Simulation summary

HSE06 gives BeZn₂MgO₄ in I4̄2m, #121 a theoretical energy band gap of 3.97 eV.
r2SCAN predicts that Al₈Mn₄Ce in I4/mmm, #139 has a theoretical energy band gap of 0.00 eV.
Experiment gives KCuZrS3 (Cmcm) an optical gap of 1.4 eV (at an unstated temperature, by diffuse reflectance, on a powder). an optimally tuned hybrid with spin-orbit coupling gives KCuZrS3 in Cmcm a theoretical energy band gap of 1.81 eV.
PBE0 predicts that VMg₄Ca₇O₁₂ in P3m1, #156 has a theoretical energy band gap of 4.26 eV.
r2SCAN+U gives Li2CuO2 in Immm a theoretical energy band gap of 1.88 eV.
r2SCAN predicts that Ga₃CoNb₂ in P6₃/mmc, #194 has a theoretical energy band gap of 0.00 eV.
r2SCAN+U predicts that Mo₂Ca₃O₇ in Cc, #9 has a theoretical energy band gap of 1.48 eV.
r2SCAN gives Ba₆GeO₈ in Fm3̄m, #225 a theoretical energy band gap of 1.07 eV.
HSE06 gives PdK₂S₂ in Immm, #71 a theoretical energy band gap of 2.24 eV.
HSE06 gives AlYN₂ in Pmc2₁, #26 a theoretical energy band gap of 2.66 eV.
HSE06 predicts that BeAg₂GeSe₄ in I4̄, #82 has a theoretical energy band gap of 1.73 eV.
r2SCAN predicts that Al₄CoEu₂Si₂ in I4/mmm, #139 has a theoretical energy band gap of 0.00 eV.
an optimally tuned hybrid with spin-orbit coupling predicts that NbO₅As in P4/n, #85 has a theoretical energy band gap of 5.30 eV.
In experiments on BaSnO3 (Pm-3m), the band gap is 3.1 eV (perovskite). HSE06 gives perovskite barium metastannate a theoretical energy band gap of 2.51 eV.
r2SCANh predicts that BiAg₄₀Sb₇S₃₂ in Cm, #8 has a theoretical energy band gap of 1.57 eV.
r2SCAN gives RbP₃O₈ in P3̄, #147 a theoretical energy band gap of 5.99 eV.
r2SCAN predicts that NiZr₂P in P2₁/m, #11 has a theoretical energy band gap of 0.00 eV.
HSE06 predicts that MoVFeO₇ in P1̄, #2 has a theoretical energy band gap of 3.75 eV.
HSE06 predicts that Al₂Si₂O₇ in C2/c, #15 has a theoretical energy band gap of 7.25 eV.
HSE06 predicts that Zn₂CaAs₂ in P3̄m1, #164 has a theoretical energy band gap of 1.30 eV.
HSE06 predicts that Lu2ZrO5 in Cmcm has a theoretical energy band gap of 5.78 eV.
Experimentally, PtBiTe (pyrite type) has a band gap of 0 eV (a metal, no gap). HSE06 with spin-orbit coupling predicts that maslovite (PtBiTe) has a theoretical energy band gap of 0.00 eV.
HSE06 predicts that lead thiosilicate (Pb₂SiS₄) in P2₁/c, #14 has a theoretical energy band gap of 2.97 eV.
r2SCAN+rVV10 predicts that TaCuGe2 in P4/nmm has a theoretical energy band gap of 0.00 eV.
HSE06 gives Ca₃Si₂As₄ in P2₁/c, #14 a theoretical energy band gap of 1.45 eV.
HSE06 predicts that Ga₄Y₂Ba₆O₁₅ in P2/c, #13 has a theoretical energy band gap of 5.38 eV.
HSE06 gives Ba8CrNb7O28 in Cm a theoretical energy band gap of 2.56 eV.
an optimally tuned hybrid with spin-orbit coupling predicts that tetragonal strontium tungsten oxide has a theoretical energy band gap of 7.07 eV.
HSE06 predicts that HfNiBr₆ in P3̄1c, #163 has a theoretical energy band gap of 3.72 eV.
HSE06 predicts that HfSr₆O₈ in Fm3̄m, #225 has a theoretical energy band gap of 5.12 eV.
r2SCAN predicts that IrMgO₄ in P2₁/c, #14 has a theoretical energy band gap of 0.00 eV.
HSE06 gives InYSe₃ in I4₁/amd, #141 a theoretical energy band gap of 1.76 eV.